Calculated properties

We ran GGA-PBEsol on ordered Hg0.2Zn0.8S (space group I-4) and found that its lowest optical phonon frequency at Γ (imaginary shown as negative) is 56.27 cm⁻¹, its mean electronic dielectric constant ε_∞ is 6.771 and its orientationally averaged refractive index in the long-wavelength limit is 2.602. We ran r2SCAN meta-GGA on CoPt2Mo (space group P4/mmm) (remark: doubtful: differences from other cells or methods may come from unequal k-meshes, smearings or other settings) and found that its lowest optical phonon frequency at Γ (imaginary shown as negative) is 88.95 cm⁻¹. When BiSbO3 (space group Pna21) (-1.5% uniaxial strain along [100]) is calculated with r2SCAN meta-GGA, the a-axis lattice constant is 5.459 Å, the cell parameter along the b axis is 12.66 Å, the c is 5.098 Å, the ρ is 7.138 g cm⁻³, the mean nearest-neighbor separation is 2.016 Å and the shortest Sb–neighbor distance in the first coordination shell is 1.957 Å. We ran MS2 on In2ScN3 (space group P-3m1) and found that its mean atomic volume is 12.2 Å³/atom. We ran PET-MAD-S 1.6 (machine-learned potential) on AlB2-type tantalum diboride (+1.2% biaxial strain in the (10-10) plane) and found that its mean atomic volume is 9.3 Å³/atom. When unstrained TaB2 (P6/mmm) is measured, the volume is 8.98 Å³/atom (diffraction). We ran DFT-LDA on Ag2CuAl (space group P4mm) and found that its mean density of states in a window of roughly ±0.2 eV centred on E_F is 0.253 states/eV per atom and its Fermi-surface average of v_F is 11.04 10⁵ m/s. We ran HISS on Sc2Se2Te (space group R3m) and found that its calculated band gap is 1.31 eV. We ran r2SCAN+SOC on Ga2NbZrSb2 (space group P4mm) and found that its calculated band gap is 0.00 eV. We ran r2SCAN meta-GGA on AgZn5Au2La4 (space group Fmm2) and found that its ρ is 8.213 g cm⁻³, its mean nearest-neighbor separation is 2.838 Å, its a-axis lattice constant is 7.550 Å, its cell parameter along the b axis is 9.275 Å, its c is 15.99 Å and its average distance from Ag to its 3 nearest neighbors is 2.693 Å. We ran HSE06 hybrid DFT on Cu3SbS4 (space group P-43m) (-1.2% uniaxial strain along [111]) and found that its mean atomic volume is 19.5 Å³/atom. Experimentally, unstrained Cu3SbS4 (I-42m) has a volume of 19.55 Å³/atom (diffraction). We ran HSE06 hybrid DFT on Al4In3Sb7 (space group R3m) and found that its ΔH_f is -0.25 eV per atom. We ran LC-ωPBE on Li2SiSSe2 (space group Imm2) and found that its mean atomic volume is 20.7 Å³/atom. When moissanite-6H (silicon carbide) (+0.5% biaxial strain in the (10-10) plane) is calculated with LC-ωPBE, the calculated band gap is 7.76 eV. Measurements on unstrained SiC (6H, P63mc) find a band gap of 3.0 eV (UV-Vis-NIR transmission). When In3MgSr2 (space group Cm) is calculated with DFT-LDA, the mean density of states in a window of roughly ±0.4 eV centred on E_F is 0.461 states/eV per atom. We ran MACE-MPA-0 (machine-learned potential) on ZnAgCu2 (space group P4/mmm) and found that its ΔH_f is 0.00 eV per atom. When Ti3Si5 (space group P-62m) is calculated with DFT-LDA, the mean density of states in a window of roughly ±0.2 eV centred on E_F is 0.485 states/eV per atom. We ran GGA-PBEsol on Hg2SnGeP4 (space group I-4) (on the lattice of Hg2SnGeAs4) and found that its lowest optical phonon frequency at Γ (imaginary shown as negative) is 38.31 cm⁻¹. We ran r2SCAN meta-GGA on B3PAsSb (space group P3m1) (-1.5% biaxial strain in the (0001) plane) (remark: without LO-TO splitting) and found that its top zone-centre optical mode is 795 cm⁻¹. When Cd2Mg2S3Se (space group R3m) is calculated with GGA-PBEsol, the lowest optical phonon frequency at Γ (imaginary shown as negative) is 30.38 cm⁻¹. We ran PET-OMat-S+D3(BJ) (machine-learned potential) on Ga2In2SSe3 (space group Pm) (-3% biaxial strain in the (001) plane) and found that its strain-induced change in total energy is 14.67 meV per atom and its mean in-plane stress (negative in compression) is -3.177 GPa. When Pb4PtS4Se (space group R-3m) is calculated with OFR2, the mean atomic volume is 23.8 Å³/atom. When CdTlSbTe (space group R3m) is calculated with PET-OMat-S (machine-learned potential) (remark: without LO-TO splitting), the top zone-centre optical mode is 140 cm⁻¹. When WReS4 (space group P-6m2) is calculated with HSE06+D3(BJ) (remark: doubtful: the run may have ended in a false, metastable or unconverged electronic or spin state), the calculated band gap is 0.00 eV. We ran r2SCAN meta-GGA on HfScC2 (space group P63/mmc) and found that its electron-phonon resistivity at 300 K is 25.5 μΩ cm.